Formula, Space group, Method, Remark, Result, expt.
SmK₃As₂S₈, "C2/c, no. 15", rVV10, -, lattice constant a 10.402 Å; lattice constant b 18.738 Å; lattice constant c 8.751 Å; cell angle β 116.02 degrees, -
1T-TiSe₂, -, r2SCAN+D4, without LO-TO splitting, highest zone-center phonon 301 cm⁻¹, -
γ-Ni₃₁Si₁₂, -, r2SCAN+D3, -, spin moment of Ni 0.00 μB, -
InBr, "Cmcm, no. 63", DFT-PBEsol, -, lattice constant a 4.470 Å; lattice constant b 12.026 Å; lattice constant c 4.496 Å, "a = 4.46, b = 12.39, c = 4.73 Å (diffraction, on the paper's own axes)"